Q: What does DFT-PBE give for the Sb_Te defect in a sheet of WSTe (doped with 25% antimony) (remark: doubtful)?
A: The electron work function is 5.5 eV.

Task: estimate the DFT-HSE06 result for a sheet of Hf3S5Te.
Answer: computed widest band gap in the vicinity of the Fermi level 1.633 eV and computed energy gap between occupied and unoccupied states 1.633 eV

Task: estimate the DFT-PBE result for Sc4InGa (P-6m2) (remark: without LO-TO splitting).
Answer: top zone-centre optical mode 241 1/cm

Q: What does DFT-PBEsol give for the (001) facet of galena (lead sulfide) (Fm-3m) (d_slab = 5.9 Å)?
A: The surface energy per unit area is 0.2 J/m^2.

Q: What does DFT-PBE give for the (110) facet of aluminum tantalate (AlTaO4) (C2/m) (d_slab = 10.9 Å)?
A: The EA is 3.2 eV.

Q: What does PET-OMat-S (machine-learned potential) give for the V_Au (q = 0) defect in pyrite-type gold diantimonide (in the gold-rich limit, using a cell of 24 atoms)?
A: The E_form is 1.2 eV.

Q: What does DFT-PBE give for the Sb_Ni (q = 0) defect (site 2 of 2) in InSbNi2O6 (R3) (relative to the pure elements, supercell of 40 atoms) (remark: not the ground state)?
A: The E_form is 1.1 eV.

Task: estimate the DFT-r2SCAN result for Ga2InScO6 (R3).
Answer: length of lattice vector a 5.224 Å and c-axis length 13.81 Å

Q: What does SevenNet-l3i5 (machine-learned potential) give for a WNb(010) slab (Cmme) (d_slab = 4.6 Å)?
A: The surface energy per unit area is 2.9 J/m^2.

Q: What does DFT-PBEsol give for the V_W (q = 0) defect in AlWNbC (P63mc) (cell size N_atoms = 32)?
A: The average DOS within approximately ±0.4 eV of the Fermi level is 0.364 states/eV per atom.

Q: What does DFT-PBEsol give for the Pt_Ni defect (8-fold site) in Ni4Ti3 (R-3) (doped with 12.5% platinum)?
A: The average DOS within approximately ±0.4 eV of the Fermi level is 0.921 states/eV per atom.

Task: estimate the DFT-PBEsol result for HfWO4 (Cmmm).
Answer: average DOS within approximately ±0.2 eV of the Fermi level 0.701 states/eV per atom, Voigt–Reuss–Hill shear modulus 80.60 GPa, Hill-averaged Young's modulus 218.6 GPa, isotropic Poisson ratio (VRH) 0.356, longitudinal sound velocity v_l (polycrystalline) 6.017 km/s and transverse acoustic velocity v_T in polycrystalline form 2.843 km/s

Task: estimate the DFT-PBEsol result for SnSi2Ge3 (P3m1).
Answer: Voigt–Reuss–Hill shear modulus 43.00 GPa, Hill-averaged Young's modulus 106.5 GPa, elastic stiffness constant C11 127.4 GPa, elastic stiffness constant C12 39.89 GPa, elastic stiffness constant C13 32.28 GPa and elastic stiffness constant C33 145.3 GPa

Q: What does DFT-PBE give for titanium dioxide (TiO2) (P42/nmc)?
A: The length of lattice vector a is 3.389 Å, the theoretical density is 4.324 g/cm3, the nearest-neighbor distance averaged over all atoms is 1.890 Å and the average distance from Ti to its 4 nearest neighbors is 1.890 Å.
Measurements on TiO2 (rutile, P42/mnm) find a density of 4.24 g/cm³.

Q: What does DFT-PBE give for the (110) surface of In (I4/mmm) (9.7 Å film)?
A: The nearest-neighbor distance averaged over all atoms is 3.346 Å and the z_max − z_min of the slab's atomic positions is 7.300 Å.

Q: What does DFT (LDA) give for PtPd3Ge4 (Pm)?
A: The V/N is 16 Å3/atom.

Q: What does DFT-PBEsol give for Al3As2P (Cc)?
A: The m_h* (harmonic average over directions) is 0.273 m0 and the mixing enthalpy with respect to F-43m AlP and F-43m AlAs is 3.105 meV atom⁻¹.

Q: What does HSE06@PBE give for Ga2O3 (R-3)?
A: The computed band gap E_g is 4.0 eV.
As measured, Ga2O3 (β, monoclinic) has a band gap of 4.6 eV (direct, approximate).

Q: What does PET-OMAD-S (machine-learned potential) give for YLa3 (P63/mmc) (remark: doubtful: it relaxed to a cell whose proportions differ from the given one's by over 8%)?
A: The V/N is 34 Å3/atom.

Task: estimate the HSE06@PBE result for a sheet of Ga6TeSe5 (Cm) (layer number N = 1) (remark: doubtful).
Answer: EA 3.4 eV

Task: estimate the DFT-PBEsol result for the Cd_In defect (site 1 of 3) in GaInTe2 (Pm) (doped with 8.33% cadmium).
Answer: average DOS within approximately ±0.4 eV of the Fermi level 0.373 states/eV per atom

Q: What does DFT-PBEsol give for a Nb3Ta(110) slab (Fm-3m) (d_slab = 6.9 Å)?
A: The average DOS within approximately ±0.2 eV of the Fermi level is 1.336 states/eV per atom.

Q: What does PBE+D3(BJ) give for a sheet of TiSnS4 (Cm) (1 layer)?
A: The formation enthalpy is -0.8 eV atom⁻¹.

Q: What does PET-OMAD-S (machine-learned potential) give for alpha-zirconium (P63/mmc)?
A: The V/N is 22 Å3/atom.
Experiment gives Zr (P63/mmc) a volume of 23.28 Å³/atom (diffraction).

Task: estimate the DFT-PBE result for the V_N (q = 0) defect in layered hexagonal aluminum nitride (in the nitrogen-rich limit, using a cell of 32 atoms).
Answer: E_form 5.2 eV

Q: What does DFT-PBEsol give for a SnPdCu2(010) slab (P21/m) (d_slab = 6.6 Å)?
A: The surface energy per unit area is 1.2 J/m^2.

Q: What does rev-vdW-DF2 give for a sheet of 1T-tantalum diselenide (3-layer-thick film)?
A: The average DOS within approximately ±0.2 eV of the Fermi level is 0.511 states/eV per atom.

Q: What does DFT-PBEsol give for ZnCdSSe (Pmm2)?
A: The V/N is 24 Å3/atom.

Task: estimate the SevenNet-l3i5 (machine-learned potential) result for the (110) surface of HfPdAl (F-43m) (10.9 Å film).
Answer: surface energy per unit area 1.4 J/m^2

Task: estimate the DFT-HSE06 result for the (110) surface of YScN2 (P4/mmm) (21.3 Å film).
Answer: computed direct band gap 1.009 eV

Q: What does DFT-r2SCAN give for a neutral Pd-on-Ni antisite in PdNiSi2 (Pmc21) (32-atom cell)?
A: The average DOS within approximately ±0.4 eV of the Fermi level is 0.266 states/eV per atom.

Q: What does DFT-r2SCAN give for a PtNiGeSi(100) slab (Pmn21) (d_slab = 7.1 Å)?
A: The computed band gap E_g is 0.0 eV.